According to r²SCAN, a substitutional Sb impurity at the Nb site in palmierite-type Ba3Nb2O8 (1 in every 4 substituted) has a lattice constant a of 6.064 Å, a c lattice constant of 21.39 Å, an average distance from the impurity site to the 4 nearest atoms of 1.878 Å and a ΔV_atom/V_atom of 0.209 %.
At the r²SCAN level, Mg3Pd4As (space group C2/m, No. 12) shows a lattice constant a of 7.729 Å, a unit-cell parameter b of 4.457 Å, a c lattice constant of 7.688 Å, a theoretical density of 7.636 g/cm³, a mean nearest-neighbour (NN) spacing of 2.703 Å and a mean As–neighbor distance (8 nearest neighbors) of 2.709 Å.
At the r²SCAN level, Ca2Ir2GaAl (space group C2/c, No. 15) shows a lattice constant a of 8.360 Å, a unit-cell parameter b of 13.88 Å and a c lattice constant of 5.917 Å.
At the HSE level, B substituting for Zn (site 2 of 2) in Zn3Ta2O8 (space group C2/c) (1 in 6) shows a lattice constant a of 8.658 Å, a unit-cell parameter b of 8.160 Å, a c lattice constant of 9.609 Å, an average distance from the impurity site to the 4 nearest atoms of 1.512 Å and a ΔV_atom/V_atom of -5.150 %.
Experiment gives AlNbO4 (C2/m) a = 12.156, b = 3.735, c = 6.489 Å (X-ray powder diffraction, on the paper's own axes). At the HSE level, monoclinic AlNbO4 (space group C2/m) shows a lattice constant a of 12.11 Å, a unit-cell parameter b of 3.761 Å and a c lattice constant of 6.456 Å.
At the r²SCAN level, P substituting for N in InN (space group F-43m) (1 in 16) shows a lattice constant a of 5.052 Å, an average distance from the impurity site to the 4 nearest atoms of 2.451 Å and a ΔV_atom/V_atom of 3.217 %.
According to r²SCAN, a substitutional Al impurity at the Fe site (site 2 of 4) in Fe13Ge3 (space group Pm-3m, No. 221) (1 in every 26 substituted) has a lattice constant a of 5.763 Å, an average distance from the impurity site to the 8 nearest atoms of 2.515 Å and a ΔV_atom/V_atom of -0.144 %.
At the r2SCAN+D3(BJ) level, a substitutional Be impurity at the Ga site in hexagonal GaTe (25% Be-doped) shows a lattice constant a of 4.029 Å, a c lattice constant of 16.25 Å, an average distance from the impurity site to the 4 nearest atoms of 2.397 Å and a ΔV_atom/V_atom of -6.330 %.
At the r²SCAN level, Cu8O7 (space group I-4m2, No. 119) shows a lattice constant a of 5.759 Å and a c lattice constant of 10.12 Å.
According to GGA-PBEsol, V substituting for Mo (site 3 of 3) in Ta6WMo5 (space group C2/m) (1 in 10) has a lattice constant a of 7.817 Å, a unit-cell parameter b of 13.54 Å, a c lattice constant of 4.517 Å, an average distance from the impurity site to the 8 nearest atoms of 2.764 Å and a ΔV_atom/V_atom of -0.410 %.
According to r²SCAN, Zn2SSe (space group Pm) has a lattice constant a of 6.770 Å, a unit-cell parameter b of 3.909 Å and a c lattice constant of 9.566 Å.
At the GGA-PBEsol level, TiSnS4 (space group P2221, No. 17) shows a lattice constant a of 5.520 Å, a unit-cell parameter b of 10.04 Å and a c lattice constant of 5.493 Å.
According to GGA-PBEsol, a substitutional Si impurity at the As site in B1 UAs (1 in every 16 substituted) has a lattice constant a of 5.684 Å, an average distance from the impurity site to the 6 nearest atoms of 2.821 Å and a ΔV_atom/V_atom of -0.138 %.
According to GGA-PBEsol, FeCoP4 (space group P2/m, No. 10) has a lattice constant a of 4.880 Å, a unit-cell parameter b of 2.745 Å and a c lattice constant of 5.552 Å.
According to r²SCAN, Ti2Mo2AlC3 (space group P3m1, No. 156) has a lattice constant a of 3.038 Å and a c lattice constant of 23.67 Å.
According to r²SCAN, a substitutional Ge impurity at the P site (next to 4 In) in In4AlP2As3 (space group Imm2, No. 44) (1 in every 6 substituted) has a lattice constant a of 4.179 Å, a unit-cell parameter b of 4.206 Å, a c lattice constant of 30.01 Å, an average distance from the impurity site to the 4 nearest atoms of 2.597 Å and a ΔV_atom/V_atom of 0.822 %.
At the r²SCAN level, a substitutional Sc impurity at the Hf site in HfTaMn2 (space group P4/mmm, No. 123) (1 in every 8 substituted) shows a lattice constant a of 3.088 Å, a c lattice constant of 6.219 Å, an average distance from the impurity site to the 8 nearest atoms of 2.746 Å and a ΔV_atom/V_atom of 0.069 %.
At the r²SCAN level, In substituting for Ag in AgCu6 (space group I4/mmm) (1 in 5) shows a lattice constant a of 2.654 Å, a c lattice constant of 24.70 Å, an average distance from the impurity site to the 12 nearest atoms of 2.740 Å and a ΔV_atom/V_atom of 0.857 %.
At the GGA-PBEsol level, a thin film exposing the (001) face of Ca8Mg2Rh (slab thickness of about 13 Å, surface indexed in the ordered cell) shows a lattice constant a of 5.682 Å, a unit-cell parameter b of 18.74 Å, a mean nearest-neighbour (NN) spacing of 3.068 Å and a distance between the outermost atomic planes of 11.88 Å.
When Y2Al (Pnma) is measured, a = 6.642, b = 5.084, c = 9.469 Å (on the paper's own axes) and the density is 4.344 g/cm³ (X-ray density). According to GGA-PBEsol, Y2Al (space group Pnma, No. 62) has a lattice constant a of 6.490 Å, a unit-cell parameter b of 5.061 Å, a c lattice constant of 9.370 Å, a theoretical density of 4.420 g/cm³, a mean nearest-neighbour (NN) spacing of 3.065 Å and a minimum interatomic distance of 3.038 Å.
According to r²SCAN, Bi substituting for Cu in stannite Cu2ZnGeS4 (space group I-42m) (1 in 10) has a lattice constant a of 5.342 Å, a c lattice constant of 10.89 Å, an average distance from the impurity site to the 4 nearest atoms of 2.693 Å and a ΔV_atom/V_atom of 4.920 %.
At the r²SCAN level, a substitutional Sb impurity at the Te site (next to 6 Sn) in Pb2Sn2SeTe3 (space group R3m, No. 160) (8.33% Sb-doped) shows a lattice constant a of 4.471 Å, a c lattice constant of 44.21 Å, an average distance from the impurity site to the 6 nearest atoms of 3.086 Å and a ΔV_atom/V_atom of -1.526 %.
At the r²SCAN level, a substitutional Au impurity at the Mo site (11-fold site) in Mo3Al8 (space group C2/m, No. 12) (11.1% Au-doped) shows a lattice constant a of 9.096 Å, a unit-cell parameter b of 3.676 Å, a c lattice constant of 10.08 Å, an average distance from the impurity site to the 11 nearest atoms of 2.796 Å and a ΔV_atom/V_atom of 0.617 %.
At the r²SCAN level, Hf4NO (space group P-1, No. 2) shows a lattice constant a of 5.096 Å, a unit-cell parameter b of 6.385 Å and a c lattice constant of 6.471 Å.
According to r²SCAN, a substitutional F impurity at the O site (3-fold site) in InMn2GaO6 (space group R3, No. 146) (1 in every 24 substituted) has a lattice constant a of 5.153 Å, a c lattice constant of 14.08 Å, an average distance from the impurity site to the 3 nearest atoms of 2.145 Å and a ΔV_atom/V_atom of 1.285 %.
At the r²SCAN level, Hg substituting for In (11-fold site) in Pt2In3 (space group P-3m1) (1 in 18) shows a lattice constant a of 4.562 Å, a c lattice constant of 5.585 Å, an average distance from the impurity site to the 11 nearest atoms of 3.038 Å and a ΔV_atom/V_atom of 0.064 %.
At the HSE level, V substituting for Si in Cu2HgSiS4 (space group Pmn21) (1 in 4) shows a lattice constant a of 7.651 Å, a unit-cell parameter b of 6.528 Å, a c lattice constant of 6.308 Å, an average distance from the impurity site to the 4 nearest atoms of 2.222 Å and a ΔV_atom/V_atom of 0.744 %.
According to r²SCAN, a substitutional Ga impurity at the Zn site (site 1 of 4) in Ta3MoZn8 (space group P3m1, No. 156) (1 in every 24 substituted) has a lattice constant a of 4.972 Å, a c lattice constant of 8.031 Å, an average distance from the impurity site to the 6 nearest atoms of 2.528 Å and a ΔV_atom/V_atom of 0.139 %.
According to r²SCAN, Se substituting for P in Ba8Pd3P (space group R-3m) (1 in 4) has a lattice constant a of 9.323 Å, a c lattice constant of 22.93 Å, an average distance from the impurity site to the 6 nearest atoms of 3.260 Å and a ΔV_atom/V_atom of 0.061 %.
According to GGA-PBEsol, BaCu2Ga5 (space group C2/m) has a lattice constant a of 10.80 Å, a unit-cell parameter b of 7.089 Å, a c lattice constant of 4.130 Å, a theoretical density of 6.971 g/cm³, a mean nearest-neighbour (NN) spacing of 2.537 Å and a mean Cu–neighbor distance (7 nearest neighbors) of 2.525 Å.
At the r²SCAN level, Nb6WRh (space group I4/mmm, No. 139) shows a lattice constant a of 4.583 Å and a c lattice constant of 13.07 Å.
According to r2SCAN+D3(BJ), Sn2Pt3SSe9 (space group P3m1) has a lattice constant a of 3.742 Å and a c lattice constant of 28.24 Å.